compound, space group, case, experiment, functional, result
tetragonal barium titanate, -, -, volume 12.86 Å³/atom (diffraction), GGA-PBE, V/N 13.5 Å³ per atom
Hg2SSe, P-4m2, -0.5% uniaxial strain along [001], -, r²SCAN, V/N 27.9 Å³ per atom
In2GaAlO6, P-6m2, -, -, PBEsol+D3(BJ)-ATM, formation energy from the elements -2.11 eV atom⁻¹
MgZnSi2N4, Pc, +3.6% shear strain between [010] and [001], -, GGA-PBE, mean nearest-neighbor separation 1.831 Å; min. Mg–1NN distance 2.068 Å; maximum first-shell bond length around magnesium 2.130 Å
rock-salt germanium telluride, -, -, "GeTe (R3m): shear modulus 20 GPa (resonant ultrasound spectroscopy at room temperature), Poisson's ratio 0.27 (resonant ultrasound spectroscopy at room temperature); GeTe (rhombohedral, R3m): Young's modulus 58.5 GPa (ceramic, 300 K, derived from ultrasonic sound velocities)", MACE-MPA-0 (machine-learned potential), Voigt–Reuss–Hill shear modulus 32.26 GPa; Hill Young's modulus E_H 79.39 GPa; c11 143.2 GPa; c12 2.02 GPa; c44 17.91 GPa; Poisson's ratio (Voigt–Reuss–Hill average) 0.231
AuPdSi₂, Cmcm, -, -, optB88-vdW, formation energy from the elements 0.04 eV atom⁻¹
ZrTa₂TiSi₄, Pmmm, P = 3 GPa, -, revPBE, density of states within about 0.2 eV of the Fermi energy 0.473 states/eV per atom
RhPt, R-3m, ε_biax = -0.8% in the (0001) plane, -, GGA-PBE, V/N 14.8 Å³ per atom